Simulation summary

GGA-PBEsol predicts that Fe<sub>5</sub>Ni<sub>6</sub>Ge (space group C2/m) has a net magnetic moment μ of 1.27 μ_B/atom.
r²SCAN+rVV10 gives LiVBr4 (space group P2/m) (spins parallel) a net magnetic moment μ of 0.33 μ_B/atom.
DFT-LDA gives PuIn<sub>3</sub> (space group P4/mmm) (ε<sub>biax</sub> = +2.4% in the (001) plane) (remark: not the ground state) a net magnetic moment μ of 0.00 μ_B/atom.
r2SCAN meta-GGA gives Ta3NbFe4Co4Ga4 (space group P-43m) (at 6 GPa) a net magnetic moment μ of 0.25 μ_B/atom.
GGA-PBEsol predicts that Mn3CoPt4 (space group C2/m) (remark: not the ground state) has a net magnetic moment μ of 1.66 μ_B/atom.
r2SCAN meta-GGA predicts that La<sub>4</sub>Zr<sub>3</sub>TiBi<sub>2</sub>Sb<sub>2</sub> (space group C2) (remark: doubtful) has a net magnetic moment μ of 0.37 μ_B/atom.
PBEsol+U gives CsCuF<sub>3</sub> (space group P4/mbm) a net magnetic moment μ of 0.20 μ_B/atom.
LAK predicts that A15 iron (space group Pm-3n) has a net magnetic moment μ of 2.71 μ_B/atom. As measured, Fe (bcc α) has a saturation moment per atom of 2.2 μB.
GGA-PBEsol gives IrCoAl<sub>2</sub> (space group P4/mmm) ((001) in-plane biaxial strain of +3%, no out-of-plane cell relaxation) a net magnetic moment μ of 0.07 μ_B/atom.
HSE06 hybrid DFT predicts that Fe<sub>6</sub>IrGa (space group R-3m) has a net magnetic moment μ of 2.28 μ_B/atom.
rev-vdW-DF2 gives H2FeO2 (space group C2/m) (remark: not the ground state) a net magnetic moment μ of 0.00 μ_B/atom.
GGA-PBEsol gives Fe2TlTe3 (space group Cmcm) (spins up-up-down-down) a net magnetic moment μ of 0.00 μ_B/atom.
AM05 gives Mn2NbVO8 (space group P2/m) a net magnetic moment μ of 0.55 μ_B/atom.
WC gives RhNi7 (space group Fm-3m) a net magnetic moment μ of 0.68 μ_B/atom.
DFT-LDA gives MnFe<sub>2</sub>Pt<sub>2</sub>Pd<sub>5</sub> (space group P4mm) a net magnetic moment μ of 1.16 μ_B/atom.
GAM gives Ca<sub>3</sub>RuO<sub>6</sub> (space group C2/m) a net magnetic moment μ of 0.20 μ_B/atom.
GGA-PBEsol predicts that Rh5Mn (space group P4/mmm) has a net magnetic moment μ of 0.00 μ_B/atom.
DFT-LDA gives Hf<sub>2</sub>Co<sub>3</sub>Ni<sub>4</sub> (space group C2/m) a net magnetic moment μ of 0.25 μ_B/atom.
TM gives VMo2Se4Te2 (space group P3m1) a net magnetic moment μ of 0.11 μ_B/atom.
GGA-PBEsol predicts that FeCo<sub>2</sub>B (space group Pnma) ((100) in-plane biaxial strain of +1%, no out-of-plane cell relaxation) has a net magnetic moment μ of 1.14 μ_B/atom.
GGA-PBEsol gives InNiF<sub>6</sub> (space group R-3) (alternating spin-up and spin-down (10-11) planes) a net magnetic moment μ of 0.00 μ_B/atom.
TM predicts that full-Heusler MnCo<sub>2</sub>Ge (ε<sub>biax</sub> = -2% in the (111) plane) has a net magnetic moment μ of 1.25 μ_B/atom. Measurements on unstrained MnCo2Ge (Fm-3m) find a saturation moment per atom of 1.25 μB (polycrystal, 4.2 K, magnetisation at 70 kOe).
rSCAN predicts that YFeIn5 (space group P4/mmm) (remark: not the ground state) has a net magnetic moment μ of 0.28 μ_B/atom.
HISS predicts that CdGd3O (space group R-3m) has a net magnetic moment μ of 0.00 μ_B/atom.